Task: estimate the r2SCAN meta-GGA result for TiPb (Cmcm).
Answer: ρ_calc 9.656 g cm⁻³, avg. NN distance rNN 2.891 Å, cell parameter a 4.097 Å, unit-cell parameter b 10.53 Å, cell parameter along the c axis 4.067 Å and mean distance d_avg of the 9 nearest atoms from the Ti site 2.964 Å

Q: What does r2SCAN meta-GGA give for trigonal YScCu2O4 (P-3m1)?
A: The static dielectric constant ε0 is 12.8.

Task: estimate the MS-B86bl result for β-YAl3.
Answer: V/N 19.6 A^3/atom

Q: What does r2SCAN meta-GGA give for tetragonal ScInAl2N4 (P-4m2) (pressurized to 5 GPa)?
A: The V/N is 12.3 A^3/atom.

Q: What does SCAN+rVV10 give for Nb4CuSn (I422)?
A: The V/N is 17.6 A^3/atom.

Task: estimate the HSE06 hybrid DFT result for GeSbS3 (R3m).
Answer: D(E) averaged from about 0.2 eV below to about 0.2 eV above EF 0.584 states/eV per atom

Q: What does r2SCAN+D3(BJ) give for monoclinic MgSiO3 (P2_1/m)?
A: The reciprocal of the direction-averaged inverse hole effective mass is 4.955 mₑ.

Q: What does DFT (PBEsol) give for orthorhombic Y2Rh2PbSi (Imma)?
A: The isotropic aggregate VP is 4.248 km/s, the polycrystalline shear wave velocity is 2.281 km/s and the Debye temperature from elastic constants is 277.0 K.

Q: What does DFT (PBEsol) give for rhombohedral SrZnO2 (R-3m)?
A: The reciprocal of the direction-averaged inverse hole effective mass is 1.323 mₑ, the polycrystalline shear modulus in the Voigt-Reuss-Hill approximation is 14.61 GPa, the Hill Young's modulus EH is 40.77 GPa, the elastic stiffness constant C11 is 84.12 GPa and the elastic stiffness constant C12 is 35.22 GPa.

Task: estimate the PET-OMAD-S (machine-learned potential) result for monoclinic Ga2AlInN2As2 (Pm).
Answer: V/N 17.1 A^3/atom

Q: What does DFT (PBEsol) give for orthorhombic Ti3P4 (Pnma)?
A: The D(E) averaged from about 0.4 eV below to about 0.4 eV above EF is 0.434 states/eV per atom.

Task: estimate the HSE06 hybrid DFT result for orthorhombic Hf2SeS (Imma).
Answer: calculated band gap Eg 0.00 eV

Q: What does PET-OMAD-S (machine-learned potential) give for tetragonal InRu2Al3 (P4/mmm) (remark: doubtful: it relaxed to a cell whose proportions differ from the given one's by over 8%)?
A: The bulk modulus B is 101 GPa.

Task: estimate the r2SCAN meta-GGA result for La2PtSi2Ge (Pmm2).
Answer: D(E) averaged from about 0.4 eV below to about 0.4 eV above EF 0.458 states/eV per atom, frequency of the highest optical mode at Γ in the computed cell 378.4 cm⁻¹ and mixing energy relative to La2PtGe3 and La2PtSi3 in the Pmm2 structure -10.76 meV/atom

Task: estimate the DFT (PBEsol) result for monoclinic La2PdZn2 (C2/m).
Answer: D(E) averaged from about 0.4 eV below to about 0.4 eV above EF 0.697 states/eV per atom and frequency of the highest optical mode at Γ in the computed cell 254.1 cm⁻¹

Q: What does SCAN+rVV10 give for orthorhombic V5Ge (Cmmm)?
A: The D(E) averaged from about 0.2 eV below to about 0.2 eV above EF is 0.836 states/eV per atom.

Experimentally, BiAsO4 (I41/a) has a refractive index of 2.2 (β, at 589 nm, only one index listed).
Q: What does DFT (PBEsol) give for tetragonal BiAsO4 (I4_1/a)?
A: The lowest optical-branch frequency at the BZ center (negative for an imaginary mode) is 79.65 cm⁻¹, the mean clamped-ion dielectric constant is 5.544, the long-wavelength index of refraction (isotropic average) is 2.354 and the optical anisotropy Δn (ne − no) is -0.032.

Task: estimate the AM05 result for orthorhombic Zr6Cr3Ir2Pt (Cmmm) (remark: doubtful: it includes the strain energy of another functional's geometry).
Answer: E_f -0.36 eV per atom

Task: estimate the DFT (PBEsol) result for HfZr2MoN4 (P3m1).
Answer: E_f -1.42 eV per atom

Task: estimate the PET-MAD-S 1.6 (machine-learned potential) result for monoclinic GaAl3N4 (C2/m) (-1% equibiaxial strain in (001)).
Answer: V/N 8.4 A^3/atom

Q: What does PET-MAD-S 1.6 (machine-learned potential) give for cubic CaCd3O4 (Pm-3m)?
A: The lowest optical-branch frequency at the BZ center (negative for an imaginary mode) is 100.8 cm⁻¹.

Q: What does DFT (PBEsol) give for rhombohedral MgLu2TiO6 (R-3)?
A: The lowest optical-branch frequency at the BZ center (negative for an imaginary mode) is 107.1 cm⁻¹, the mean clamped-ion dielectric constant is 4.854, the long-wavelength index of refraction (isotropic average) is 2.203 and the optical anisotropy Δn (ne − no) is 0.063.

Task: estimate the r2SCAN meta-GGA result for Hf3PbO8 (Immm) (-1% biaxial strain in the (001) plane).
Answer: static dielectric constant ε0 22.8

Q: What does optB88-vdW give for rhombohedral Li2TlBiBr6 (R-3) (remark: doubtful)?
A: The effective mass of electrons is 0.60 mₑ.

Q: What does r2SCAN meta-GGA give for RbLiTlSb (R3m)?
A: The κl,avg (300 K) is 0.621 W m⁻¹ K⁻¹, the lattice thermal conductivity perpendicular to the c axis at room temperature is 0.722 W m⁻¹ K⁻¹, the c-axis lattice thermal conductivity at room temperature is 0.418 W m⁻¹ K⁻¹ and the mean phonon thermal conductivity κph at room temperature, excluding phonon-isotope scattering is 0.635 W m⁻¹ K⁻¹.

Q: What does rigid-ion Morse (force field) give for B1 BaO ([001] axis strained uniaxially by +0.8%)?
A: The strain-induced change in total energy is 0.539 meV/atom and the stress along the uniaxial loading direction (positive for tension) is 1.021 GPa.

Experimentally, unstrained BaZnO2 (P3121) has a volume of 16.84 Å³/atom (diffraction).
Task: estimate the r2SCAN meta-GGA result for trigonal BaZnO2 (P3_121) ([1-100] axis strained uniaxially by -3%).
Answer: V/N 16.6 A^3/atom

Q: What does HSE06 hybrid DFT give for tetragonal Nb2Mn (I4/mmm)?
A: The D(E) averaged from about 0.2 eV below to about 0.2 eV above EF is 0.363 states/eV per atom, the ⟨vF⟩ is 6.978 10⁵ m/s, the polycrystalline shear modulus in the Voigt-Reuss-Hill approximation is 101.8 GPa, the Hill Young's modulus EH is 263.8 GPa, the elastic stiffness constant C11 is 378.7 GPa and the elastic stiffness constant C12 is 136.4 GPa.

Task: estimate the r2SCAN+SOC result for PdTl2Br6 (Fm-3m).
Answer: E_f -0.75 eV per atom

Task: estimate the DFT-LDA result for triclinic AlClI2 (P1).
Answer: calculated band gap Eg 2.30 eV

Task: estimate the DFT (PBEsol) result for trigonal SiGe4C (P3m1) ([1-100] axis strained uniaxially by +2.25%).
Answer: V/N 18.9 A^3/atom

Task: estimate the rVV10+SOC result for Ca2GaAl (R3m) (on the lattice of Ba2GaAl).
Answer: D(E) averaged from about 0.2 eV below to about 0.2 eV above EF 0.491 states/eV per atom